Within DFT-HSE06, a (001)-oriented slab of sodium antimony disulfide (≈11 Å thick, Na → Li substitution at the outermost Na sites) is found to have a calculated energy band gap of 0.98 eV.
Within DFT-HSE06, IrNiGe2 (Pmc21) is found to have a calculated energy band gap of 0.00 eV.
The (10-10) surface of HfPdIn (P-62m) (6.6-Å-thick slab) was studied in DFT-PBEsol, where its calculated energy band gap equals 0.00 eV.
Within DFT-PBEsol, the (010) surface of LaVOSe2 (C2/m) (7.8-Å-thick slab) is found to have a calculated energy band gap of 0.00 eV.
Within HSEsol+SOC, the (11-20) surface of ordered Ga0.75Al0.25N (R3m) (7.9-Å-thick slab) is found to have a calculated energy band gap of 2.90 eV. As measured, Ga0.75Al0.25N (alloy, P63mc) has a band gap of 3.95 eV (film, 106 nm, 300 K, spectroscopic ellipsometry).
Within DFT-HSE06, Nb2NiAl3 (R-3m) is found to have a calculated energy band gap of 0.00 eV.
Within r²SCAN+D3(BJ), a 2D sheet of TaMoS2Se2 (P2/m) (3 monolayers) is found to have a calculated energy band gap of 0.00 eV.
The (101) surface of Ba5AgZn4 (P4/mmm) (11.8-Å-thick slab) was studied in r²SCAN+SOC, where its calculated energy band gap equals 0.00 eV.
Within DFT-HSE06, CoAgSb2 (P-3m1) is found to have a calculated energy band gap of 0.00 eV.
The (311) surface of PtIn2 (Fm-3m) (7.7 Å film) was studied in HSE12, where its calculated energy band gap equals 0.00 eV.
The (110) surface of IrRhGe4 (I41/amd) (8.3-Å-thick slab) was studied in DFT-HSE06, where its calculated energy band gap equals 0.00 eV.
Within DFT-HSE06, the (100) surface of Ba2CdBi2 (Cmc21) (5.0 Å film) is found to have a calculated energy band gap of 1.33 eV.
Fe9Al2Ga (P-3m1) was studied in HSE03, where its calculated energy band gap equals 0.00 eV.
Within MS0, the (001) surface of Sc4CSn2 (I4/mmm) (14.8-Å-thick slab) (remark: doubtful: the gap is so narrow that the bands may be crossed or inverted) is found to have a calculated energy band gap of 0.12 eV.
Within HISS+SOC, a (101)-oriented slab of Sc2O (≈12 Å thick, Sc → Ga substitution at the outermost Sc sites) is found to have a calculated energy band gap of 0.00 eV.
Li2CdCoN2 (Cm) was studied in DFT-HSE06 (remark: doubtful: a missing or small moment may come from starting with too little spin, or none), where its calculated energy band gap equals 0.00 eV.
Within DFT-r2SCAN, Sn3Ge4C (R3m) is found to have a calculated energy band gap of 0.00 eV.
The (11-20) surface of SrZnOTe (P63mc) (4.2-Å-thick slab) was studied in DFT-HSE06, where its calculated energy band gap equals 3.59 eV.
The (311) surface of cubic Ca2Sn (Fm-3m) (11.3 Å film) was studied in BEEF-vdW, where its calculated energy band gap equals 0.00 eV. In the lab, bulk Ca2Sn (Pnma) shows a band gap of 0.9 eV (298 K).
SrCaScAgTe4 (P2/m) was studied in evGW0@r²SCAN, where its calculated energy band gap equals 1.68 eV.
Within mBEEF, a (110)-oriented slab of Cs2NaScH6 (roughly 9 angstroms thick) is found to have a calculated energy band gap of 3.21 eV.
The (100) surface of Pt8PdCu2 (C2/m) (13.4-Å-thick slab) was studied in DFT-HSE06, where its calculated energy band gap equals 0.00 eV.
Within vdW-DF3-opt1, the (101) surface of Nb4Ir5Zn (P4/mmm) (8.5 Å film) is found to have a calculated energy band gap of 0.00 eV.
SrBi2HfO6 (R3) was studied in DFT-HSE06, where its calculated energy band gap equals 4.18 eV.